Simulation summary

Q: What does MACE-MPA-0 (machine-learned potential) give for NbAsO₅ in P4/nmm (remark: without LO-TO splitting)?
A: The highest zone-center phonon is 957 cm⁻¹.

Task: estimate the WC result for ZrCoP in F-43m (remark: without LO-TO splitting).
Answer: highest zone-center phonon 302 cm⁻¹

Q: What does GGA-PBE give for AuInSe2 in P3m1 (remark: without LO-TO splitting)?
A: The highest zone-center phonon is 188 cm⁻¹.

Task: estimate the GGA-PBEsol result for ordered Mg₀.₇₅Cd₀.₂₅O in Pm-3m (remark: without LO-TO splitting).
Answer: highest zone-center phonon 568 cm⁻¹

Q: What does GGA-PBE give for PtFe in Pm-3m (remark: not the ground state; without LO-TO splitting)?
A: The highest zone-center phonon is 159 cm⁻¹.

Task: estimate the GGA-PBEsol result for gamma-P₃N₅ in Imm2 (-1.2% uniaxial strain along [001]) (remark: without LO-TO splitting).
Answer: highest zone-center phonon 1164 cm⁻¹

Q: What does GGA-PBE give for ordered CdSe₀.₅Te₀.₅ in R3m (+2% biaxial strain in the (0001) plane, other dimensions held) (remark: without LO-TO splitting)?
A: The highest zone-center phonon is 156 cm⁻¹.

Task: estimate the MACE-MPA-0 (machine-learned potential) result for WCo₂Al in P4/mmm (remark: without LO-TO splitting).
Answer: highest zone-center phonon 319 cm⁻¹

Measurements on NaBr (Fm-3m) find a highest zone-centre phonon of 135 cm⁻¹ (film, far-infrared transmission).
Task: estimate the GGA-PBEsol result for rock-salt NaBr (remark: without LO-TO splitting).
Answer: highest zone-center phonon 138 cm⁻¹

Q: What does GGA-PBE give for a sheet of CoCl2 (+3.6% biaxial strain in its plane) (remark: without LO-TO splitting)?
A: The highest zone-center phonon is 226 cm⁻¹.

Q: What does PET-OMat-S (machine-learned potential) give for InBSb₂ in P-4m2 (remark: without LO-TO splitting)?
A: The highest zone-center phonon is 468 cm⁻¹.

Q: What does MACE-MPA-0 (machine-learned potential) give for Ba2TiMoS6 in P-3m1 (remark: without LO-TO splitting)?
A: The highest zone-center phonon is 345 cm⁻¹.

Q: What does GGA-PBE give for Mg₄Bi₂O₉ in P-3c1 (remark: without LO-TO splitting)?
A: The highest zone-center phonon is 596 cm⁻¹.

In experiments on unstrained RbAgF3 (tetragonal distorted perovskite, I4/mcm), the highest zone-centre phonon is 477 cm⁻¹ (powder, 300 K, Raman).
Q: What does LDA give for RbAgF₃ in Pm-3m (+0.5% uniaxial strain along [111]) (remark: without LO-TO splitting)?
A: The highest zone-center phonon is 477 cm⁻¹.

As measured, ZrO2 (P42/nmc) has a highest zone-centre phonon of 648 cm⁻¹ (tetragonal, powder, Raman spectroscopy).
Q: What does rigid-ion Morse (force field) give for t-ZrO₂ (remark: doubtful: the result may have an error that comes from the set-up or the analysis; without LO-TO splitting)?
A: The highest zone-center phonon is 913 cm⁻¹.

Task: estimate the LDA result for zinc-blende Sn₀.₅Ge₀.₅ (remark: without LO-TO splitting).
Answer: highest zone-center phonon 238 cm⁻¹

Measurements on CuInO2 (R-3m) find a highest zone-centre phonon of 678 cm⁻¹ (3-layer polytype, powder, Raman).
Q: What does GGA-PBEsol give for delafossite CuInO2 in R-3m (remark: without LO-TO splitting)?
A: The highest zone-center phonon is 661 cm⁻¹.

Q: What does GGA-PBE give for fcc LaH₃ (+0.5% uniaxial strain along [110]) (remark: without LO-TO splitting)?
A: The highest zone-center phonon is 939 cm⁻¹.

Q: What does PET-OMat-S (machine-learned potential) give for Sr₂PdWO₆ in Fm-3m (remark: without LO-TO splitting)?
A: The highest zone-center phonon is 819 cm⁻¹.

Task: estimate the MACE-MPA-0 (machine-learned potential) result for Ni₇Al₂Pb₂ in P-6m2 (remark: without LO-TO splitting).
Answer: highest zone-center phonon 308 cm⁻¹

Q: What does SevenNet-0 (machine-learned potential) give for ZrGe₂SiTe₈ in C2/m (remark: doubtful: it relaxed to a cell whose proportions differ from the given one's by over 8%; without LO-TO splitting)?
A: The highest zone-center phonon is 174 cm⁻¹.

Q: What does GGA-PBE give for GeZr₂O₆ in C2 (remark: without LO-TO splitting)?
A: The highest zone-center phonon is 913 cm⁻¹.

Task: estimate the PET-OMAD-S (machine-learned potential) result for ordered Sn₀.₅Si₀.₅C in R3m (+1.6% biaxial strain in the (0001) plane) (remark: without LO-TO splitting).
Answer: highest zone-center phonon 778 cm⁻¹

Q: What does rigid-ion Morse (force field) give for ordered Mg₂Zr₀.₅Ti₀.₅O₄ in C2/m (remark: without LO-TO splitting)?
A: The highest zone-center phonon is 841 cm⁻¹.